First-principles data

formula	symmetry	system	theory	remark	result	measured
cuprite Cu₂O	-	ε_[111] = +3%, uniaxial	GGA-PBEsol	-	lattice parameter along the a axis 4.249 Å; D_calc 6.203 g/cm³; ⟨d_NN⟩ 1.840 Å; smallest first-neighbour distance of copper 1.840 Å; distance from copper to the furthest atom in its first coordination sphere 1.843 Å; mean transverse strain ε_trans -1.519 %	unstrained Cu2O (Pn-3m): density = 6.1 g/cm³; unstrained Cu2O (cuprite, Pn-3m): a = 4.267 Å
wurtzite AlP	P63mc	-	GW (G0W0 from PBE)	-	calculated bandgap energy 2.82 eV	AlP (F-43m): band gap = 2.5 eV (0 K)
Sc3YAl2N6	C2/m	-	DFT-LDA	-	electron effective mass 0.21 m_e	-
NbWS2Se2	P-6m2	+1.5% uniaxial strain along [11-20]	PBE+D3(BJ)	-	near-Fermi-level density of states (DOS, window half-width ≈ 0.2 eV) 0.467 states/eV per atom; E_strained − E_unstrained 2.026 meV per atom; tension-positive uniaxial stress 2.413 GPa	-
wurtzite GaSb	#186	ε_biax = +0.5% in the (0001) plane	GGA-PBEsol	doubtful: the gap is so narrow that the bands may be crossed or inverted	calculated minimum direct energy gap 0.041 eV	GaSb (P63mc): band gap = 0.84 eV (nanostructure, monochromated valence EELS onset)
TiPt2S2Se4	-	sheet, +2% uniaxial strain along a shortest lattice vector	GGA-PBEsol	-	hole conductivity effective mass (directional harmonic mean) 0.414 m_e; E_strained − E_unstrained 3.056 meV per atom; 2D uniaxial stress σ (positive in tension) 1.416 N/m	-
hexagonal Cu1 Sb1 Ti1	#194	same cell size and shape as TiCuBi	vdW-DF	-	near-Fermi-level density of states (DOS, window half-width ≈ 0.2 eV) 0.808 states/eV per atom; spin polarization near E_F 20.38 %; maximum atom-resolved spin moment 0.914 Bohr magnetons	-
LuScO3	P3m1	-	SevenNet-0 (machine-learned potential)	without LO-TO splitting	highest-frequency Γ mode without LO–TO splitting 550 cm^-1	-
orthorhombic Ge1 O4 Si1	#65	ε_[100] = +1.5%, uniaxial	GGA-PBE	-	distance from oxygen to the furthest atom in its first coordination sphere 1.964 Å; mean transverse strain ε_trans -0.161 %	-
trigonal Sn2 Te5 V2	#164	-	DFT-LDA	-	near-Fermi-level density of states (DOS, window half-width ≈ 0.2 eV) 0.812 states/eV per atom; spin polarization near E_F 92.83 %; maximum atom-resolved spin moment 2.648 Bohr magnetons	-
ScNbMo2Fe2	Imm2	+0.5% uniaxial strain along [010]	SevenNet-l3i5 (machine-learned potential)	-	mean atomic volume 15.6 Å3/atom	-
tetragonal S3 W1	#129	P = 1 GPa	PBE+D3(BJ)	-	mean atomic volume 27.3 Å3/atom	-